Simulation summary

the (100) orthorhombic CsSrBr$_3$ surface (Pnma, orthorhombic) (slab thickness = 4.2 Å) was studied in PBEsol, where its E$_{surf}$ equals 0.2 J m-2.

A C substitutional on N (site 1 of 2) in beta-Sn$_3$N$_4$ (6.25% C doping) was studied in LDA, where its calculated HOMO-LUMO gap equals 0.000 eV.

Within HSE06@PBE, the (10-10) surface of wurtzite CdS (P63mc) (14.6 Å film) is found to have a calculated band gap of 2.2 eV. When bulk CdS (P63mc) is measured, the band gap is 2.4 eV (bulk).

Within PBE0@PBE, a sheet of PbSnO2 (P4mm) (3 layers) is found to have a calculated band gap of 1.7 eV.

trigonal ZrPt$_2$Se$_6$ (P-3m1, trigonal) was studied in r2SCAN+D3(BJ), where its DOS within ~0.4 eV of E$_F$ equals 0.127 states/eV per atom.

Within PET-OMat-S+D3(BJ) (machine-learned potential), In4NP2As (R3m) (remark: without LO-TO splitting) is found to have an ω$_{max}$(Γ) of 480 1/cm.

Within PBEsol, a Bi substitutional on Mg in trigonal MgIn$_2$HfO$_6$ (P-3m1, trigonal) (1-in-4 replacement) is found to have a substitutional energy of 2.6 eV.

Within LDA, the (010) surface of Fe2CoPt (Immm) (4.3 Å film) is found to have a DOS within ~0.2 eV of E$_F$ of 1.138 states/eV per atom, an electron spin polarization in an energy window around E$_F$ of -60.61 % and a maximum site-projected spin moment of 2.877 μB.

Within PW91, a two-dimensional structure of rhombohedral WS$_2$ (1-layer) is found to have a VBM depth below vacuum of 5.7 eV. In the lab, WS2 (R3m) shows an ionisation energy of 5.74 eV (film, 1 layer).

A neutral missing Te atom in tetragonal Li$_2$Cu$_2$SeTe (P4mm, tetragonal) (24-atom supercell, referenced to the pure elements) was studied in optB88-vdW, where its E$_f$ equals 2.1 eV.

cubic PbGe (F-43m, cubic) was studied in PET-OMAD-S (machine-learned potential), where its average volume per atom equals 32 Å3/atom.

Within PBE+D3(BJ), a sheet of ScBiSb2Se3Te3 (Pm) (2 layers) (remark: doubtful) is found to have a CBM depth below vacuum of 5.2 eV.

gamma-CuI was studied in AM05, where its calculated max. energy gap near E$_F$ equals 1.049 eV and its calculated HOMO-LUMO gap equals 1.049 eV. When CuI (F-43m) is measured, the band gap is 3.12 eV (γ, zincblende, 0 K, direct).

Within B3LYP, monoclinic AlIn$_2$Ga$_2$P$_3$As$_2$ (Cm, monoclinic) (remark: doubtful: it includes the strain energy of another functional's geometry) is found to have a mixing energy relative to In$_3$Ga$_2$P$_3$As$_2$ and Al$_3$Ga$_2$P$_3$As$_2$ in the Cm structure of 6.629 meV/atom.

Within rev-vdW-DF2, rhombohedral VFeBr$_6$ (R3, rhombohedral) (remark: not the ground state) is found to have a formation energy of -0.9 eV per atom.

tetragonal SiO$_2$ (I-4, tetragonal) was studied in PBE0@PBE, where its calculated band gap equals 8.2 eV. In experiments on SiO2 (phase not stated), the band gap is 9.0 eV (indirect).

Within PBE0+D3(BJ)-ATM, a N substitutional on O (next to 2 Si) in orthorhombic TiSi$_2$O$_6$ (C222, orthorhombic) (16.7% N doping) is found to have a calculated HOMO-LUMO gap of 2.942 eV, a net magnetic moment of the simulation cell (spin only) of 1 μB and a maximum site-projected spin moment of 0.534 μB.

ZrGeO4 (C2/m) was studied in r2SCAN (remark: doubtful: it includes the strain energy of another functional's geometry), where its formation energy equals -2.7 eV per atom.

Within HSE06, monoclinic DyTaO$_4$ (P2/c, monoclinic) (remark: not the ground state) is found to have a maximum site-projected spin moment of 4.937 μB.

the (010) orthorhombic V$_2$O$_5$ surface (Pmmn, orthorhombic) (slab thickness = 5.8 Å) was studied in LDA, where its E$_{surf}$ equals 0.9 J m-2.

Within PBEsol, the (001) monoclinic GaNbO$_4$ surface (C2/m, monoclinic) (slab thickness = 6.3 Å) is found to have a mean nearest-neighbour (NN) spacing of 1.884 Å, a z$_{max}$ − z$_{min}$ of the slab's atomic positions of 4.665 Å and a shortest interatomic distance of 1.784 Å.

Within LDA, the (11-20) surface of InBP2 (R3m) (5.4 Å film) is found to have an E$_{surf}$ of 0.3 J m-2.

Within PBE, the (11-20) trigonal Al$_3$PAs$_2$ surface (P3m1, trigonal) (slab thickness = 10.0 Å) is found to have a mean nearest-neighbour (NN) spacing of 2.408 Å, a z$_{max}$ − z$_{min}$ of the slab's atomic positions of 8.561 Å and a shortest interatomic distance of 2.330 Å.

Within PBEsol, Cd3SSe2 (Imm2) is found to have a calculated smallest direct gap of 0.575 eV.